Computed values

According to PBEsol, AlHg₂CuSe₄ [I4̄2m] has an average volume per atom of 24.8 Å3/atom. At the optB88-vdW level, PtZn [Pm3̄m] shows an average volume per atom of 14.8 Å3/atom. In experiments on PtZn (P4/mmm), the volume is 14.40 Å³/atom (diffraction). According to r²SCAN+D3(BJ), Zr₂HfS₆ [R3̄] has an average volume per atom of 22.6 Å3/atom. At the rVV10 level, AlAuSe₂ [P4̄m2] shows an average volume per atom of 23.6 Å3/atom. According to r²SCAN50, ordered In₀.₅Ga₀.₅As₀.₇₅Sb₀.₂₅ [P3m1] (+0.8% uniaxial strain parallel to [11̄00]) has an average volume per atom of 26.3 Å3/atom. According to HSE06, SrO [P4₂/mnm] has an average volume per atom of 22.6 Å3/atom. Experiment gives SrO (Fm-3m) a volume of 17.01 Å³/atom (diffraction). According to PET-OMAD-S (machine-learned potential), Sr3CaMg2 [P4/mmm] has an average volume per atom of 38.9 Å3/atom. At the WC level, Ag₃ScSr₂ [P4/mmm] shows an average volume per atom of 24.8 Å3/atom. According to SevenNet-l3i5 (machine-learned potential), ScRhSi [P-62m] has an average volume per atom of 15.9 Å3/atom. At the r²SCAN+D3(BJ) level, TiHf₂Te₆ [P3̄m1] (+1% isotropic strain within the (0001) plane) shows an average volume per atom of 29.9 Å3/atom. According to r2SCAN, MgGeTeO₆ [P312] has an average volume per atom of 10.8 Å3/atom. At the mBEEF level, ordered Mg₀.₅Cd₀.₅S [P4̄m2] (-2.4% isotropic strain within the (001) plane) shows an average volume per atom of 23.7 Å3/atom. At the MACE-MPA-0+D3(BJ) (machine-learned potential) level, ordered In₀.₇₅Ga₀.₂₅S [R3m] shows an average volume per atom of 25.7 Å3/atom. At the PBEsol level, Ag₂CaGe₂ [I4/mmm] (-1% uniaxial strain parallel to [110]) shows an average volume per atom of 19.8 Å3/atom. As measured, unstrained Ag2CaGe2 (I4/mmm) has a volume of 20.49 Å³/atom (diffraction). At the PET-MAD-S 1.6 (machine-learned potential) level, VTa₂Si₂C₅ [P3m1] shows an average volume per atom of 12.0 Å3/atom. According to PET-OMat-S (machine-learned potential), VCr3B2 [Fmm2] has an average volume per atom of 9.7 Å3/atom.